Simulation summary

- B2 YZn: WC c44 46.90 GPa, Poisson's ratio from the Hill-averaged bulk and shear moduli 0.279, longitudinal sound speed in the polycrystalline material 4.407 km/s, polycrystalline transverse sound velocity 2.441 km/s, Debye temperature from elastic wave velocities 290.0 K [experimental value: C44 = 47.3 GPa (single crystal, single-crystal measurement), Debye temperature = 306.8 K (single crystal, from elastic constants, single-crystal elastic constants)]
- Ga3As2P (P3m1): PET-MAD-S 1.6+D3(BJ) (machine-learned potential) c44 38.45 GPa, Poisson's ratio from the Hill-averaged bulk and shear moduli 0.241, Vickers hardness (empirical model) 6.624 GPa, longitudinal sound speed in the polycrystalline material 5.069 km/s, polycrystalline transverse sound velocity 2.961 km/s, Debye temperature from elastic wave velocities 351.2 K